Calculated properties

PET-OMat-S (machine-learned potential) run on Co-Au-Cu-Sn compound CoAu3Cu2Sn6 in P-3m1 finished: heat of formation = -0.10 eV atom⁻¹
DFT (LDA) run on molybdenum nitride Mo2N in R-3m, (10-11) slab, 7.3 Å film finished: work function φ = 4.27 eV [observed: Mo2N (phase not stated): work function 5.33 eV]
DFT (PBEsol) run on rutile-type IrO2, neutral vacant iridium site (Va_Ir), 24-atom cell, Ir-rich finished: E_form = 3.12 eV
DFT (r2SCAN) run on ScAlPAs in Pmn21, (100) slab, 8.2 Å film (remark: doubtful: it includes the strain energy of another functional's geometry) finished: surface energy per unit area = 0.55 J/m²
optB88-vdW run on VBrCl in Cm, neutral vacant bromine site (Va_Br), 36-atom cell finished: net spin magnetization integrated over the cell = 1 μB, maximum local spin moment = 2.880 μB
DFT (PBEsol) run on Al2TeSe, sheet finished: theoretical width of the largest electronic gap close to EF = 1.619 eV, theoretical E_gap (HOMO-LUMO) = 1.619 eV
PBE+D3(BJ) run on NiAs-type SnCu finished: DOS within ~0.2 eV of EF = 0.315 states/eV per atom, mean magnitude of the group velocity on the Fermi surface = 11.71 10⁵ m/s
PBE+D3(BJ) run on bismuth telluride Bi2Te3 in R-3m, two-dimensional crystal, 3 layers finished: CBM depth below vacuum = 4.45 eV [observed: Bi2Te3 (R-3m): electron affinity 5.2 eV]
DFT (LDA) run on HfTa2MoW2C6 in Pm (remark: doubtful: it includes the strain energy of another functional's geometry) finished: heat of formation = -0.34 eV atom⁻¹
DFT (PBEsol) run on Ag-In-Bi compound AgInBi in Imm2, (100) slab, 8.0 Å film finished: work function φ = 4.08 eV
DFT (PBEsol) run on Ge2Si5C in I-4, (100) slab, 5.3 Å film (remark: doubtful: it includes the strain energy of another functional's geometry) finished: surface energy per unit area = 1.15 J/m²
DFT (LDA) run on barium platinum silicide BaPtSi, (001) surface slab, about 10 Å thick (on the ordered crystal's own axes), with Ga for the outermost Pt finished: DOS within ~0.2 eV of EF = 0.436 states/eV per atom
DFT (LDA) run on scheelite HfGeO4 finished: theoretical width of the largest electronic gap close to EF = 4.225 eV, theoretical E_gap (HOMO-LUMO) = 4.225 eV
SevenNet-0+D3(BJ) (machine-learned potential) run on ordered In0.5Ga0.5S0.5Se0.5 in R3m finished: Voigt–Reuss–Hill shear modulus = 12.21 GPa, Young's modulus E in the Hill approximation = 32.20 GPa, c11 = 71.50 GPa, c12 = 29.69 GPa, c13 = 11.85 GPa, c33 = 37.64 GPa
DFT (PBE) run on ordered Hf0.8Zr0.2N in Immm finished: heat of formation = -1.72 eV atom⁻¹
HSE06@PBE run on indium gallium aluminum arsenide InGaAlAs3 in Cm, (010) slab, 6.2 Å film finished: E_vac − E_VBM = 5.46 eV
PET-MAD-S 1.6 (machine-learned potential) run on ordered Mg0.125Cd0.375Zn0.5Se in P3m1 finished: Voigt–Reuss–Hill shear modulus = 20.68 GPa, Young's modulus E in the Hill approximation = 54.90 GPa, c11 = 79.92 GPa, c12 = 38.82 GPa, c13 = 34.87 GPa, c33 = 100.9 GPa
DFT (PBEsol) run on platinum lead oxide Pt2PbO4 in P-1 (remark: doubtful) finished: DOS within ~0.4 eV of EF = 0.305 states/eV per atom
PET-MAD-S 1.6 (machine-learned potential) run on Ti6GaBSb in P-6, neutral hydrogen interstitial (H_i), 27-atom cell, from the pure elements finished: E_form = -0.59 eV
DFT (PBEsol) run on ordered Hf0.25Zr0.75N in Cmmm, titanium atom occupying a hafnium lattice site (Ti_Hf), 1 in 4 finished: DOS within ~0.4 eV of EF = 0.328 states/eV per atom
DFT (LDA) run on beta-TaNO in P21/c, (001) surface, 10.1 Å film finished: theoretical Eg = 1.70 eV [observed: bulk TaNO (P21/c): optical gap 2.4 eV (at an unstated temperature, by diffuse reflectance)]
DFT (PBE) run on Mg6SiSnGe in Imm2, (100) slab, 6.9 Å film finished: mean distance to the closest neighbouring atom = 2.756 Å, separation of the film's two opposite outermost atomic planes = 5.304 Å, shortest interatomic contact = 2.684 Å
DFT (LDA) run on Be6Te5Se in Cm finished: hole effective mass mh* harmonically averaged over directions = 0.289 m_e, largest normal-mode wavenumber at the simulation cell's Brillouin-zone center = 529.8 cm-1, E_mix (ref. BeSe and BeTe, both F-43m) = 15.26 meV/atom
GFN1-xTB (tight binding) run on HfGeSi4N8 in Pm finished: transverse wave speed cT in a polycrystalline solid = 2.643 km s⁻¹, Debye characteristic temperature from elastic data = 386.0 K